Q: What does PBEsol give for Ag2 Ni1 Sn1 (Fm-3m)?
A: The volume is 16.4 Å³ per atom.

Task: estimate the PBEsol result for Li2Pt7Pd7 (C2) (+1.5% biaxial strain in the (001) plane, other dimensions held) (remark: doubtful).
Answer: energy relative to the unstrained cell 9.329 meV/atom

Q: What does PET-OMat-S+D3(BJ) (machine-learned potential) give for BAl3As4 (Amm2) (+3% biaxial strain in the (100) plane)?
A: The volume is 21.3 Å³ per atom.

Q: What does PET-OMat-S (machine-learned potential) give for AlCo6InN2 (P4/mmm)?
A: The bulk modulus is 189 GPa.

Task: estimate the PBE+U result for O4 Ta1 V1 (Cmc21).
Answer: net moment 0.33 μB per atom

Q: What does GW (G0W0 from PBE) give for C3 Ge1 O8 (C2)?
A: The theoretical band gap is 7.10 eV.

Task: estimate the HSE06 result for Cr1 N2 Zr1 (P-3m1) (remark: not the ground state).
Answer: theoretical band gap 0.00 eV

Task: estimate the HSE06@PBE result for a sheet of Al4 Cl3 N3 (on the lattice of Ga4N3Cl3) (remark: doubtful).
Answer: electron affinity 3.09 eV

Q: What does PBE give for C1 Hf4 P3 (Pmmm)?
A: The volume is 16.6 Å³ per atom.

Q: What does PBE+U give for Mg3TlNiO6 (R-3c)?
A: The largest spin moment on one atom is 1.450 μB.

Q: What does PBE+U give for As2 Fe1 Mn1 O7 (C2)?
A: The energy of formation is -1.80 eV per atom.

Q: What does r²SCAN give for Al7 Cu2 Ru5 (P4/mmm) (+2.4% biaxial strain in the (001) plane)?
A: The volume is 13.6 Å³ per atom.

Q: What does PBEsol give for L12 PdCu3 (Pm-3m)?
A: The density of states within about 0.2 eV of the Fermi level is 0.383 states/eV per atom and the mean Fermi velocity is 6.207 10⁵ m/s.

Q: What does PBE give for Ta2TiSi6 (C222)?
A: The density of states within about 0.2 eV of the Fermi level is 0.244 states/eV per atom.

Task: estimate the PBEsol result for orthorhombic tridymite (SiO2) (C2221) (-0.75% biaxial strain in the (001) plane).
Answer: lattice constant a 4.961 Å, lattice constant b 8.809 Å, lattice constant c 8.321 Å, density 2.195 g/cm³, mean distance to the nearest neighbour 1.615 Å and shortest distance from Si to its first shell of neighbours 1.610 Å
Experiment gives SiO2 (C2221) a = 5.034, b = 8.755, c = 8.212 Å (diffraction, on the paper's own axes). Experiment gives unstrained SiO2 (α-tridymite, C2221) a density of 2.26 g/cm³ (natural mineral).

Q: What does r²SCAN give for hieratite (K2SiF6) (+1.5% uniaxial strain along [111])?
A: The lowest optical phonon at the zone centre (negative if imaginary) is 61.07 cm⁻¹, the mean electronic relative permittivity is 1.857, the long-wavelength refractive index (mean over directions) is 1.363 and the birefringence (extraordinary less ordinary index) is 0.000.
In experiments on unstrained K2SiF6 (I1_1 type, Fm-3m), the refractive index is 1.3391 (at 589 nm).

Q: What does PET-OMat-S (machine-learned potential) give for anatase-type SnO2 (I41/amd) (-3% uniaxial strain along [110])?
A: The energy relative to the unstrained cell is 4.275 meV/atom and the uniaxial stress, positive in tension is -3.141 GPa.

Q: What does PBE give for In2GaAl3P2N4 (P1) (+2.4% biaxial strain in the (001) plane)?
A: The volume is 15.6 Å³ per atom.

Q: What does PBE give for Bi1 C2 Ga1 Ti4 (P-6m2)?
A: The density of states within about 0.2 eV of the Fermi level is 0.482 states/eV per atom.

Task: estimate the PBE+U result for C4 Cr1 Eu2 (Ibam).
Answer: net moment 1.53 μB per atom

Q: What does PBEsol give for Sc3InGaN5 (Cm) (-1.2% biaxial strain in the (001) plane)?
A: The longest distance from Sc to its first shell of neighbours is 2.282 Å and the strain normal to the (001) plane is 1.022 %.

Task: estimate the PET-OMat-S (machine-learned potential) result for Cd3 Mg1 Se7 Zn3 (R3m) (+4.5% biaxial strain in the (0001) plane).
Answer: energy relative to the unstrained cell 27.83 meV/atom and mean in-plane stress, positive in tension 3.474 GPa

Q: What does PBEsol give for TaMoCN (P3m1) (+1.2% shear strain between [0001] and [1-100])?
A: The theoretical band gap is 0.00 eV.

Task: estimate the PBEsol result for ordered Sc0.4In0.4Ga0.2N (R3m).
Answer: mean electron mass 0.35 electron masses

Task: estimate the r²SCAN result for Ge2 Nb1 Si2 Ti3 (Pmmm).
Answer: density of states within about 0.2 eV of the Fermi level 0.547 states/eV per atom

Q: What does PBEsol give for Co1 Fe2 Ni1 (P2/m)?
A: The net moment is 1.75 μB per atom.

Task: estimate the PBE0 result for CuPt-ordered InP0.5As0.5 (-0.5% uniaxial strain along [0001]).
Answer: theoretical band gap 1.27 eV

Q: What does r²SCAN+rVV10 give for AgP2SbSe6 (C2)?
A: The mean electron mass is 0.64 electron masses.

Task: estimate the PBE result for Co1 Ni2 Si6 (P-3m1) (+1% biaxial strain in the (0001) plane).
Answer: strain normal to the (0001) plane -0.464 %

Q: What does TPSS give for Cd2 Pb2 S5 Sn1 (R3m) (remark: doubtful: it includes the strain energy of another functional's geometry)?
A: The energy of formation is -0.52 eV per atom.

Q: What does PBE+D3(BJ) give for I1 O1 Y1 (P4/nmm)?
A: The static permittivity is 13.0.

Q: What does r²SCAN give for Ti2MoNbRu4 (Pmmm) (-2.4% biaxial strain in the (100) plane)?
A: The density of states within about 0.2 eV of the Fermi level is 0.735 states/eV per atom, the energy relative to the unstrained cell is 23.28 meV/atom and the mean in-plane stress, positive in tension is -10.30 GPa.